We ran PBEsol on Sr3SSe2 in Immm and found that its calculated E_g is 2.08 eV.
When orthorhombic BaSi2 in Pnma (-0.8% biaxial strain in the (010) plane) is calculated with HSE06, the calculated E_g is 1.35 eV. Measurements on unstrained BaSi2 (Pnma) find a band gap of 1.24 eV (diffuse reflectance).
We ran GW (G₀W₀@PBEsol) on ordered Zn0.5Cd0.5Ga2O4 in C2/m (shear strain of +2.4% between the [001] and [010] directions) and found that its calculated E_g is 2.54 eV.
We ran HSE06 on Y2HfP3 in P-3m1 and found that its calculated E_g is 0.00 eV.
When Na5PS in P4/mmm is calculated with HSE06, the calculated E_g is 1.36 eV.
We ran r2SCAN+D3(BJ) on rhombohedral perovskite KNbO3 and found that its calculated E_g is 2.67 eV.
We ran evGW@r2SCAN on LaBiO4 in C2/c and found that its calculated E_g is 3.27 eV.
When ordered SnSe0.75S0.25 in Cm is calculated with optB88-vdW, the calculated E_g is 0.71 eV. As measured, SnSe0.75S0.25 (alloy, Pnma) has a band gap of 0.94 eV (300 K).